Computed values

Compound, Space group, Case, Method, Remark, Calculated E_gap [eV], lab value
rhombohedral MoS2, -, -, HSE06@PBE, -, 1.24, -
orthorhombic ordered Ca3Si0.5Ge0.5O, "Imm2, #44", -, HSE06@PBE, -, 0.81, "Ca3Si0.5Ge0.5O (alloy, Pnma): band gap = 0.84 eV (diffuse reflectance)"
monoclinic V3Hf2Ta3C8, "Pm, #6", +2% (100) biaxial strain, GGA-PBEsol, -, 0.00, -
hexagonal AlBNP, "P-6m2, #187", -, PBE+D3(BJ), -, 0.56, -
FeMnPtNi, Pmmm, +2% biaxial strain in the (001) plane, GGA-PBE, -, 0.00, -
tetragonal AgCd2CCl, "P4/mmm, #123", -, PBEsol+D3(BJ), -, 0.50, -
CdCoO2, P-4m2, -, GGA-PBEsol, not the ground state, 0.00, -
orthorhombic ordered Hf0.5Zr0.25Ti0.25O2, "Cmmm, #65", "+2.4% (010) biaxial strain, out-of-plane dimension fixed", HSEsol, -, 4.04, -